- caesium triiodide in R-3m: HSE06 computed lowest direct bandgap 2.913 eV [lab value: CsI3 (Pnma): band gap 1.79 eV (single crystal)]
- CuAgZnSiSTe3 in P1, +1.6% (001) biaxial strain, out-of-plane dimension fixed: PBEsol0 computed lowest direct bandgap 1.596 eV
- MgPbSe2 in Pmn21: B3PW91 computed lowest direct bandgap 2.397 eV
- Mg3Zn3S4Se2 in P3m1, in the unit cell of Cd3Zn3S4Se2: HSEsol computed lowest direct bandgap 2.494 eV